DFT results

Formula & Symmetry & Case & Theory & Remark & Result & experimental value \\
\hline
CsNaSb(100) surface & I4/mmm & thickness t = 10.9 Å & r²SCAN & - & specific surface energy 0.33 J/m^2 & - \\
Ga$_{5}$AlN$_{6}$ & Pm & neutral gallium monovacancy (site 1 of 5), 24-site supercell & HSEsol & - & calculated ε(lowest unoccupied) − ε(highest occupied) 0.821 eV; net spin magnetization integrated over the cell 3 Bohr magnetons; maximum local spin moment 0.665 Bohr magnetons & - \\
Sr$_{2}$SnO$_{4}$ & P4$_{2}$/ncm & cadmium incorporated on the strontium sublattice, sublattice concentration 1/8 & DSH & - & calculated largest gap near E$_{F}$ 5.245 eV; calculated ε(lowest unoccupied) − ε(highest occupied) 5.245 eV & undoped Sr2SnO4 (Cmce): optical gap = 4.6 eV (roughly, at an unstated temperature, by optical absorption) \\
Ga$_{2}$TeSe & Pnma & isolated sheet, 1 layer thick & HSE06+D3 & doubtful & hole effective mass (harmonic mean over directions) 2.629 m_e & - \\
Cd$_{2}$HgSeTe$_{2}$(010) surface & Cmc2$_{1}$ & thickness t = 11.7 Å & PET-OMat-S (machine-learned potential) & - & specific surface energy 0.14 J/m^2 & - \\
Na2CdTiO4 & I-4 & P substituting for O, 1 in 16 & r²SCAN & - & cell length a 5.216 angstrom; c lattice constant 9.139 angstrom; average nearest-neighbor distance at the doped site 2.396 angstrom; lattice volume change on a per-atom basis 3.747 % & - \\
LaNiO3 & R-3c & Be substituting for Ni, 12.5% Be & r²SCAN & - & DOS near E$_{F}$ (about ±0.4 eV) 0.072 states/eV per atom; spin polarization near the Fermi level 77.95 %; net spin magnetization integrated over the cell 6 Bohr magnetons; maximum local spin moment 1.335 Bohr magnetons & - \\
KNaGe$_{2}$As$_{2}$ & - & thin film exposing the (11-20) face, roughly 8 angstroms thick & HSE12s & - & IP 3.45 eV & - \\
CsRbAg$_{6}$Te$_{3}$S & Cm & - & HSE & - & elastic Debye temperature θ$_{D}$ 102.3 K & - \\
C15 NbCr2 & Fd-3m & - & PET-OMat-S (machine-learned potential) & - & formation energy per atom -0.04 eV per atom & formation enthalpy = -20.9 kJ/mol, or -0.0722 eV/atom (cubic, 298 K) \\
CoTeMoO6 & - & neutral Mo vacancy in a sheet, 36-atom cell & HISS & not the ground state; doubtful & IP 8.46 eV & - \\
SiTeS & C2 & - & HSE06+D3(BJ) & doubtful: the cell and its end members may not have kept one structure & energy of mixing ΔE$_{mix}$ (reference states: SiS$_{2}$ and SiTe$_{2}$, both in space group Ibam) 39.80 meV per atom & - \\
Nb$_{2}$TiSnS$_{4}$Se$_{4}$ & C2/m & - & rMS-RPBEl & doubtful: it includes the strain energy of another functional's geometry & formation energy per atom -0.72 eV per atom & - \\
Y$_{3}$Ag$_{2}$Al & C2/m & - & GGA-PBEsol & - & K$_{0}$ 73 GPa & - \\
stannite Cu2CdSnSe4 & I-42m & Pd substituting for Cu, 25% Pd & GGA-PBEsol & - & calculated largest gap near E$_{F}$ 0.449 eV; calculated ε(lowest unoccupied) − ε(highest occupied) 0.000 eV & undoped Cu2CdSnSe4 (tetragonal, I-42m): band gap = 0.96 eV \\
Pt4In & I4/m & (100) surface, 12.5 Å film & r²SCAN & - & DOS near E$_{F}$ (about ±0.2 eV) 0.800 states/eV per atom & - \\
MgCd$_{7}$Te$_{8}$ & I-42m & vanadium incorporated on the cadmium sublattice (site 3 of 3), sublattice concentration 1/14 & HSE & - & calculated largest gap near E$_{F}$ 1.295 eV; calculated ε(lowest unoccupied) − ε(highest occupied) 1.295 eV; net spin magnetization integrated over the cell 3 Bohr magnetons; maximum local spin moment 2.711 Bohr magnetons & - \\
Ca$_{3}$Pd$_{4}$Sn$_{2}$(010) surface & C2/m & thickness t = 9.0 Å & SevenNet-l3i5 (machine-learned potential) & - & specific surface energy 0.70 J/m^2 & - \\
HfRu$_{2}$Ge & Fm-3m & antimony incorporated on the germanium sublattice, sublattice concentration 1/8 & r²SCAN & - & energy of substitution 1.10 eV & - \\
Cd$_{4}$S$_{3}$Se(110) surface & Pmn2$_{1}$ & thickness t = 10.9 Å & HSE & - & specific surface energy 0.35 J/m^2 & - \\
CaMg$_{2}$Rh & Pnma & neutral calcium monovacancy, 32-site supercell & GGA-PBEsol & - & DOS near E$_{F}$ (about ±0.4 eV) 0.461 states/eV per atom & - \\
Ti5Pt4Pd & P4/mmm & - & r2SCAN+D3(BJ)-ATM+SOC & - & DOS near E$_{F}$ (about ±0.2 eV) 1.050 states/eV per atom & - \\
Sc$_{2}$ZrZn(110) surface & P4/mmm & thickness t = 4.5 Å & r²SCAN & - & specific surface energy 1.27 J/m^2 & - \\
Pt$_{2}$CuGa & P4/mmm & neutral copper-on-platinum antisite, 32-site supercell & HSE & - & DOS near E$_{F}$ (about ±0.4 eV) 0.175 states/eV per atom & - \\
Sc$_{5}$Ru$_{4}$In & P4/mmm & - & PET-MAD-S 1.6 (machine-learned potential) & - & K$_{0}$ 105 GPa & - \\
Bi$_{2}$SbTe & R-3m & - & HISS & - & calculated band gap 0.00 eV & - \\
HfTi$_{3}$Zn$_{8}$ & P3m1 & - & GGA-PBEsol & - & cell length a 5.035 angstrom; c lattice constant 8.078 angstrom & - \\
Rh$_{2}$Al$_{3}$ & P-3m1 & - & HSE & - & calculated band gap 0.00 eV & - \\
PoI4 & P-1 & Se substituting for I (2-fold site), 1 in 24 & DD-r2SCANH & doubtful & calculated largest gap near E$_{F}$ 1.580 eV & - \\
Rb$_{2}$K$_{4}$SbBi & P-6m2 & cesium incorporated on the rubidium sublattice (next to 3 Bi and 6 K), sublattice concentration 1/6 & r²SCAN & - & energy of substitution 0.13 eV & - \\
R-phase BiFeO$_{3}$ & - & chlorine incorporated on the oxygen sublattice, sublattice concentration 1/18 & vdW-DF-cx & doubtful & net spin magnetization integrated over the cell 0.333 Bohr magnetons; maximum local spin moment 3.594 Bohr magnetons & - \\
Ga$_{7}$BIn$_{4}$P$_{8}$As$_{4}$ & Fmm2 & - & PET-OMat-S (machine-learned potential) & - & K$_{0}$ 67 GPa & - \\